Formula, Space group, Case, Theory, Average volume per atom [Å^3/atom], experiment
tetragonal Th4N4BrCl3, "I4mm, No. 107", -, PET-MAD-S 1.6 (machine-learned potential), 20.1, -
tetragonal Lu10CuAu, "I4/mmm, No. 139", -, HSE06, 27.8, -
rhombohedral Mg2Ga3AlO8, "R3m, No. 160", -0.75% equibiaxial strain in (0001), r2SCAN, 9.9, -
CaFe2SiP, I4mm, -, vdW-DF-cx, 14.4, -
rhombohedral CdZnSeTe, "R3m, No. 160", -0.8% equibiaxial strain in (10-10), PBEsol, 27.8, -
hexagonal LaTlO3, "P63/mmc, No. 194", -, HSE06, 16.4, -
tetragonal LiSr2BiO, "P4/mmm, No. 123", -, PBEsol+D3(BJ), 22.4, -
TiAs, P63/mmc, +3% uniaxial strain along [11-20], LAK, 18.0, -
Zr2Al, I4/mcm, -, HSE06, 21.0, -
rhombohedral InAl3P4, "R3m, No. 160", -, PBEsol, 21.6, -
pyrite PtP2, -, -, AM05, 15.3, volume 15.40 Å³/atom (diffraction)
orthorhombic HfWO5, "Amm2, No. 38", -, MACE-MPA-0 (machine-learned potential), 14.7, -
tetragonal Cs2CaCl4, "I4/mmm, No. 139", -, optB88-vdW, 34.8, -
CaPb2SnTe4, P2/m, -, r2SCAN, 33.8, -
trigonal Lu3As2S, "P-3m1, No. 164", -, LDA, 20.4, -
Cu2CdO4, I41/amd, -, PBEsol, 12.2, -